{"compound": "CoP2", "space_group": "P21/c", "method": "r2SCAN+D3", "ΔHf [eV per atom]": -0.57}
{"compound": "zinc-blende BP", "method": "PBEsol", "ΔHf [eV per atom]": -0.44, "measured": "formation enthalpy = -27.6 kcal/mol, or -0.598 eV/atom (cubic, 298 K)"}
{"compound": "Cr3Si-type V3Ge", "method": "vdW-DF2", "ΔHf [eV per atom]": -0.15, "measured": "formation enthalpy = -141.2 kJ/mol (cubic, 298 K)"}
{"compound": "tenorite (CuO)", "method": "PBE", "remark": "without LO-TO splitting", "ω_max(Γ) [1/cm]": 518, "measured": "highest zone-centre phonon = 625 cm⁻¹ (monoclinic (tenorite), powder, 300 K, Raman spectroscopy)"}
{"compound": "B2 YMg", "method": "vdW-DF2", "G (polycrystalline average) [GPa]": 19.3, "polycrystalline Young's modulus E [GPa]": 49.9, "Poisson's ratio of a randomly oriented polycrystal": 0.294, "elastic stiffness constant C11 [GPa]": 50.4, "elastic stiffness constant C12 [GPa]": 35.3, "elastic stiffness constant C13 [GPa]": 35.3, "measured": "shear modulus = 26.8 GPa (Voigt average from measured stiffnesses), C11 = 53.3 GPa, C12 = 36.4 GPa"}
{"compound": "C-type Sc2O3", "method": "r2SCAN+D4", "mean atomic volume [A^3/atom]": 11.8, "measured": "volume = 11.92 Å³/atom (diffraction)"}
{"compound": "D022 TaPd3", "space_group": "I4/mmm", "system": "on the r2SCAN structure", "method": "RPA", "E_coh [eV per atom]": 5.22}
{"compound": "orthorhombic BaH2", "method": "HSEsol", "ΔHf [eV per atom]": -0.63, "measured": "formation enthalpy = -177 kJ/mol (298 K)"}
{"compound": "β-Ga2Se3", "space_group": "Cc", "method": "r2SCANh", "calculated smallest direct gap [eV]": 2.21, "measured": "band gap = 2.28 eV (optical absorption edge)"}
{"compound": "NiCO3", "space_group": "R-3c", "method": "optB88-vdW", "calculated energy band gap [eV]": 1.65}
{"compound": "La2Ti2O7", "space_group": "P21", "method": "LDA", "ΔHf [eV per atom]": -3.70}
{"compound": "ZnMn2O4", "space_group": "I41/amd", "method": "r2SCAN+D4", "lattice parameter along the a axis [Å]": 5.705, "lattice constant c [Å]": 9.436, "measured": "a = 5.75, c = 9.17 Å (hetaerolite)"}
{"compound": "eulytine (Bi4Si3O12)", "method": "MS2", "elastic stiffness constant C33 [GPa]": 141, "elastic stiffness constant C44 [GPa]": 52.0, "elastic stiffness constant C66 [GPa]": 52.0}
{"compound": "MnP-type NiSi", "method": "LAK", "lattice parameter along the a axis [Å]": 5.170, "b-axis length [Å]": 3.352, "lattice constant c [Å]": 5.656, "measured": "a = 5.186, b = 3.331 Å (orthorhombic Pnma, Pnma setting, powder XRD, on the paper's own axes)"}
{"compound": "danburite (CaSi2B2O8)", "method": "r2SCAN+D3", "high-frequency dielectric constant": 2.71}
{"compound": "scheelite LiLuF4", "method": "HSE06+D3", "calculated energy band gap [eV]": 10.13, "measured": "band gap = 10.4 eV (scheelite, single crystal)"}
{"compound": "BaAg2SnS4", "space_group": "I222", "system": "on the r2SCAN structure", "method": "PBE0", "calculated energy band gap [eV]": 2.05, "measured": "band gap = 1.88 eV (orthorhombic, single crystal)"}
{"compound": "NiTa2O6", "space_group": "P42/mnm", "method": "PBE0", "calculated smallest direct gap [eV]": 5.28}
{"compound": "SrO2", "space_group": "I4/mmm", "method": "r2SCAN+rVV10", "mean atomic volume [A^3/atom]": 13.7, "measured": "volume = 13.76 Å³/atom (diffraction)"}
{"compound": "GdPt2", "space_group": "Fd-3m", "method": "HSE06+D3", "mean atomic volume [A^3/atom]": 17.9, "measured": "volume = 18.54 Å³/atom (diffraction)"}
{"compound": "Ba3ZnSb2O9", "space_group": "P63/mmc", "method": "PBE+D3", "ΔHf [eV per atom]": -2.15}
{"compound": "GaN", "method": "optB88-vdW", "remark": "without LO-TO splitting", "ω_max(Γ) [1/cm]": 661, "measured": "highest zone-centre phonon = 692 cm⁻¹ (300 K, inelastic x-ray scattering)"}
{"compound": "AuCu3-type LuPd3", "method": "PET-OMat (a learned potential that was trained on PBE), at its own relaxed structure and not DFT's", "mean atomic volume [A^3/atom]": 16.9, "measured": "volume = 16.35 Å³/atom (diffraction)"}
{"compound": "ZrAu2", "space_group": "I4/mmm", "method": "r2SCAN+rVV10", "lattice parameter along the a axis [Å]": 3.554, "lattice constant c [Å]": 8.794, "measured": "a = 3.544, c = 8.732 Å (MoSi2 type)"}
{"compound": "1T-VSe2", "space_group": "P-3m1", "method": "LDA", "elastic stiffness constant C33 [GPa]": 45.3, "elastic stiffness constant C44 [GPa]": 23.6, "elastic stiffness constant C66 [GPa]": 68.1}
{"compound": "cubic SiB6", "method": "BLYP", "remark": "from a calculation that gave no moduli", "elastic stiffness constant C11 [GPa]": 385, "elastic stiffness constant C12 [GPa]": 19.1, "elastic stiffness constant C13 [GPa]": 19.1, "elastic stiffness constant C33 [GPa]": 385, "elastic stiffness constant C44 [GPa]": -3.0, "elastic stiffness constant C66 [GPa]": -3.0}
{"compound": "K2Mg(CO3)2", "space_group": "R-3m", "method": "r2SCANh", "elastic stiffness constant C33 [GPa]": 64.5, "elastic stiffness constant C44 [GPa]": 10.4, "elastic stiffness constant C66 [GPa]": 62.9}
{"compound": "FeTe2O5Br", "space_group": "P21/c", "method": "RPBE", "remark": "it relaxed far from the starting structure; in its own antiferromagnetic order", "magnetic moment per atom [Bohr magnetons per atom]": 0.00}
{"compound": "BaCuB2O5", "space_group": "C2", "method": "PBE", "mean atomic volume [A^3/atom]": 13.7, "measured": "volume = 13.04 Å³/atom (diffraction)"}
{"compound": "YNi2B2C", "space_group": "I4/mmm", "method": "HSE06+D3", "G (polycrystalline average) [GPa]": 81.1, "polycrystalline Young's modulus E [GPa]": 215, "Poisson's ratio of a randomly oriented polycrystal": 0.328, "elastic stiffness constant C11 [GPa]": 318, "elastic stiffness constant C12 [GPa]": 150, "elastic stiffness constant C13 [GPa]": 168, "measured": "C11 = 279.4 GPa (77 K, ultrasonic phase method), C12 = 143.9 GPa (77 K, ultrasonic phase method), C13 = 125 GPa (single crystal, 300 K, resonant ultrasound spectroscopy)"}
{"compound": "thortveitite-type Mn2P2O7", "method": "r2SCAN+D4", "Mn spin moment [μ_B]": 4.21}
{"compound": "gray As", "space_group": "R-3m", "method": "HSE06+D3", "bulk modulus K [GPa]": 64, "measured": "bulk modulus = 41.2 GPa (single crystal, single-crystal X-ray diffraction in helium at room temperature)"}